First-principles data

Within HSE12s, SbAs in Pmma (Pmma-type order, 67% pairs of dissimilar atoms) is found to have a calculated E$_{gap}$ of 0.00 eV. When SbAs (R3m) is measured, the band gap is 0 eV (metallic, no gap).
Within DFT (r2SCAN), Ta3WGe3 in R3m is found to have a formation enthalpy of 0.24 eV atom⁻¹.
Within DFT (r2SCAN), Nb is found to have a density of states within about 0.2 eV of the Fermi energy of 1.477 states/eV per atom and a mean Fermi velocity ⟨v$_F$⟩ of 5.775 10⁵ m/s.
Hg$_3$MgS$_4$ in R3m (+2.4% (0001) biaxial strain, out-of-plane dimension fixed) was studied in MACE-MPA-0+D3(BJ) (machine-learned potential), where its energy difference ΔE with respect to the unstrained lattice equals 11.22 meV atom⁻¹ and its mean in-plane stress σ$_∥$ (positive = tensile) equals 2.824 GPa.
KTlO in C2/m (-3.6% uniaxial strain along [010], other dimensions held) was studied in mBJ, where its effective mass of electrons equals 0.49 m_0.
Within DFT (PBEsol), InGeP in R3m (lattice parameters set to NaGeP values) is found to have a density of states within about 0.2 eV of the Fermi energy of 0.326 states/eV per atom and a mean Fermi velocity ⟨v$_F$⟩ of 8.320 10⁵ m/s.
Within CAM-B3LYP, Ag3TeO3F3 in R3 (remark: doubtful: it relaxed to a cell whose proportions differ from the given one's by over 8%) is found to have a calculated E$_{gap}$ of 4.86 eV.
Within DFT (r2SCAN), Fe$_3$CoTa$_4$ in P4/mmm is found to have a formation enthalpy of -0.08 eV atom⁻¹.
Within EAM (force field), CuNi$_2$Co$_3$ in C2/m is found to have a lowest Γ-point phonon frequency excluding acoustic modes (imaginary reported as negative) of 131.9 cm^-1.
Ca3Mg2Li2P4 in P-3m1 was studied in DFT (PBEsol), where its transverse sound velocity v$_t$ of the polycrystalline aggregate equals 4.327 km s⁻¹ and its θ$_D$^el equals 525.0 K.
TmNiGe in P63/mmc was studied in SevenNet-l3i5 (machine-learned potential), where its VRH shear modulus G equals 35.18 GPa, its E$_{VRH}$ equals 93.91 GPa, its polycrystalline Poisson's ratio ν (Hill average) equals 0.335, its polycrystalline longitudinal sound velocity equals 3.891 km s⁻¹, its transverse sound velocity v$_t$ of the polycrystalline aggregate equals 1.940 km s⁻¹ and its θ$_D$^el equals 248.3 K.
C$_4$Cl$_3$CoO$_4$Si in R3 was studied in HISS, where its effective mass of electrons equals 4.11 m_0.
Within optB88-vdW, Ga$_4$InCu$_2$ in C2/m (remark: doubtful: it includes the strain energy of another functional's geometry) is found to have a formation enthalpy of 0.10 eV atom⁻¹.
AlB$_2$N$_2$Sb in P3m1 was studied in DFT (PBEsol), where its optical reflectance for 589 nm light equals 18.80 %, its refractive index at 589 nm equals 1.310, its extinction coefficient κ (λ = 589 nm) equals 1.057, its refractive index at 193 nm equals 2.996 and its extinction coefficient κ (λ = 193 nm) equals 2.434.
Sn$_2$PdBa in Cmcm was studied in OFR2, where its density of states within about 0.2 eV of the Fermi energy equals 0.522 states/eV per atom.
B$_8$P$_6$SbAs in Amm2 was studied in evGW0@PBEsol, where its calculated E$_{gap}$ equals 1.56 eV.